Compound	Space group	System	Method	Remark	Result	experiment
Al$_2$SeSI$_2$	No. 2	-	rVV10	doubtful: it relaxed to a cell whose proportions differ from the given one's by over 8%	calculated smallest direct gap 1.639 eV	-
yttrium orthoscandate	No. 74	-	DFT-PBEsol	-	calculated smallest direct gap 3.574 eV	-
YInSbAsO$_8$	No. 119	-	DFT-PBEsol	-	calculated smallest direct gap 1.774 eV	-
AlGaO2Cl2	Pmm2	-	HSE06+D3	-	calculated smallest direct gap 6.105 eV	-
ordered In$_{0.5}$Al$_{0.5}$N	No. 115	pressurized to 3 GPa	DFT (LDA)	-	calculated smallest direct gap 1.287 eV	In0.5Al0.5N (alloy, wurtzite, P63mc): optical gap = 2.56 eV (film, sputtered on sapphire, degenerate n-type 10^20-10^21 cm-3, Burstein-Moss shifted)
ordered Cd$_{0.6}$Hg$_{0.4}$S	No. 160	-2% [0001] uniaxial strain	DFT-HSE06	-	calculated smallest direct gap 1.141 eV; energy relative to the unstrained cell 2.262 meV/atom; uniaxial stress, positive in tension -1.390 GPa	-
Mg3ZnSe4	Amm2	-	WC	-	calculated smallest direct gap 1.989 eV	-
C$_6$Br$_4$O$_6$Ru$_2$	No. 12	pressurized to 0.5 GPa	DFT (LDA)	-	calculated smallest direct gap 2.040 eV	-
InAl$_2$P$_2$As	No. 119	-1.2% [110] uniaxial strain	DFT-HSE06	-	calculated smallest direct gap 2.480 eV	-
zirconium(IV) silicate	No. 216	-	mBJ	-	calculated smallest direct gap 6.662 eV	-
potassium silver carbide KAgC$_2$	No. 123	-	DFT-HSE06	-	calculated smallest direct gap 3.608 eV	-
ordered BeS$_{0.5}$Se$_{0.5}$	No. 122	+1.6% [100] uniaxial strain	RS-DDH	-	calculated smallest direct gap 3.871 eV	-
RbPtO$_6$I	No. 149	(11$\bar{2}$0) in-plane biaxial strain of +1.6%	N12-SX	-	calculated smallest direct gap 3.902 eV	-
strontium metasilicate	No. 221	uniaxial strain ∥ [110]: -2.4%, transverse dimensions constant	DFT-HSE06	-	calculated smallest direct gap 5.594 eV	-
CuPt-ordered In$_{0.5}$Al$_{0.5}$P	No. 160	pressurized to 1.5 GPa	PBEsol+D3(BJ)	-	calculated smallest direct gap 1.936 eV	In0.5Al0.5P (alloy, F-43m): smallest direct gap = 2.69 eV (film, 5 K)
cadmium monoxide	No. 225	-	HSE12	-	calculated smallest direct gap 2.702 eV	smallest direct gap = 2.22 eV (polycrystal, optical, degenerate n-type, annealed at 800 C, Burstein shifted, photocurrent spectroscopy)